Simulation summary

We ran DFT-r2SCAN on a (101)-oriented surface of SnTe5 (space group C2) and found that its work function Φ is 4.55 eV.
We ran r2SCAN+rVV10 on a (101)-oriented surface of BaPt2SnBi (space group P21/m) and found that its work function Φ is 2.97 eV.
We ran DFT-r2SCAN on a (110)-oriented surface of Sc3Se (space group Pnma) and found that its work function Φ is 3.25 eV.
We ran DFT-PBEsol on a (001)-oriented surface of Y2Zr2N3 (space group C2/m) and found that its work function Φ is 3.55 eV.
When a (213)-oriented surface of Pd2CuIn (space group I4/mmm) is calculated with DFT-r2SCAN, the work function Φ is 4.46 eV.
When the (11-20) surface of Pt3Te8 (space group R-3) is calculated with r2SCAN+rVV10, the work function Φ is 4.68 eV.
We ran DFT-r2SCAN on a (001)-oriented surface of Cu5Au6 (space group Immm) and found that its work function Φ is 4.89 eV.
We ran DFT-r2SCAN on a (10-10)-oriented surface of C40 tantalum disilicide and found that its work function Φ is 4.02 eV. As measured, TaSi2 (P6422) has a work function of 4.75 eV.
When a (113)-oriented surface of ScNiB2 (space group Pnma) (nonmagnetic calculation) is calculated with DFT-r2SCAN, the work function Φ is 3.94 eV.
When a (10-12)-oriented surface of Zr5Ir3 (space group P6122) is calculated with DFT-r2SCAN, the work function Φ is 3.38 eV.
When a (131)-oriented surface of TiV2C3 (space group C2/m) is calculated with DFT-r2SCAN, the work function Φ is 4.03 eV.
When a (01-15)-oriented surface of Li3Al2 (space group R-3m) is calculated with DFT-r2SCAN, the work function Φ is 3.84 eV.
When a (201)-oriented surface of YNi4Pt (space group Cmmm) is calculated with DFT-r2SCAN, the work function Φ is 4.24 eV.
We ran DFT-PBEsol on a (101)-oriented surface of Pd5InAs (space group P4/mmm) and found that its work function Φ is 4.56 eV.
We ran DFT-r2SCAN on a (11-22)-oriented surface of Ho4Tl5 (space group P63/mcm) and found that its work function Φ is 3.76 eV.
We ran r2SCAN+rVV10 on the (331) surface of Co2NbGa (space group Fm-3m) and found that its work function Φ is 4.55 eV.